orthorhombic Ta2O5 (tantalum pentoxide) in Cmmm; GGA-PBEsol; calculated band gap 2.2 eV [expt.: Ta2O5 (phase not stated): band gap 4.2 eV (300 K)]
tetragonal ordered InAs0.8Sb0.2 in I-4m2, (100) face, film thickness 4.4 Å; PBE+D3; calculated band gap 1.3 eV
rhombohedral Mg2TiGeO6 in R3; r2SCAN meta-GGA; calculated band gap 3.8 eV
Al3InAs4 in P-43m; PBE0; calculated band gap 2.8 eV
TiCoNiSi6 in I4mm, (100) surface, 7.3 Å film; GGA-PBE; calculated band gap 0.0 eV
orthorhombic Ni-Zn-Sn compound NiZnSn8 in C222; GGA-PBE; calculated band gap 0.0 eV
orthorhombic ordered W0.5Mo0.5Se2 in Pmmn, nanosheet, thickness 1 layer; HSE06+D3(BJ)-ATM; calculated band gap 2.1 eV [expt.: W0.5Mo0.5Se2 (monolayer, P63/mmc): optical gap 1.65 eV (monolayer, 12 K, photoluminescence)]
hexagonal ScCu2N2Cl in P-6m2, (11-20) face, film thickness 4.8 Å; r2SCAN meta-GGA; calculated band gap 0.0 eV
Sn2PbGe3Se6, nanosheet; HSE06 hybrid DFT; calculated band gap 1.4 eV
orthorhombic ordered Sn0.5Si0.5O2 in Pmn2_1, (100) face, film thickness 5.9 Å; HSE06@PBE; calculated band gap 3.1 eV
tetragonal Mn-Fe-Ni compound MnFeNi6 in P4/mmm; GGA-PBEsol; calculated band gap 0.0 eV
trigonal ordered GaSe0.5S0.5 in P-3m1, nanosheet, thickness 1 layer; HSE06@PBE; calculated band gap 3.1 eV
B20 cobalt monogermanide in P2_13, (001) face, film thickness 13.9 Å; optB86b-vdW; calculated band gap 0.0 eV [expt.: bulk CoGe (P213): band gap 0 eV (metallic, no gap)]
monoclinic Ni-Al compound NiAl5 in P2/m, (001) face, film thickness 12.9 Å; GGA-PBEsol; calculated band gap 0.0 eV
monoclinic magnesium cadmium zinc sulfide MgCdZn2S4 in Cm; HSE06 hybrid DFT; calculated band gap 3.1 eV
tetragonal hafnium oxide, (100) face, film thickness 3.5 Å; HSE06@PBE; calculated band gap 5.7 eV [expt.: bulk HfO2 (phase not stated): band gap 5.68 eV (approximate value)]
monoclinic ordered Sb2Se1.5Te1.5 in C2/m, (010) face, film thickness 6.2 Å; GGA-PBE (remark: doubtful: the gap is so narrow that the bands may be crossed or inverted); calculated band gap 0.0 eV [expt.: bulk Sb2Se1.5Te1.5 (alloy): optical gap 0.09 eV (optical properties)]
YSc2N3, (110) film, about 9 Å thick ({100} on the underlying cubic axes); r2SCAN0; calculated band gap 2.0 eV
monoclinic Sn3SiGe2C6 in Cm, (010) face, film thickness 15.3 Å; GGA-PBE; calculated band gap 0.5 eV
orthorhombic tungsten hafnium sulfide WHfS4 in Imma; GGA-PBEsol; calculated band gap 0.0 eV
hexagonal hafnium molybdenum phosphide HfMoP in P-62m; GGA-PBE; calculated band gap 0.0 eV
Ni2GeSi in Pmn21; AM05; calculated band gap 0.0 eV
rock-salt TiC in Fm-3m; vdW-DF-C09; calculated band gap 0.0 eV
FeSe (iron selenide), thin film exposing the (10-10) face, ~10 Å thick, outermost Se replaced by Te; GGA-PBE; calculated band gap 0.0 eV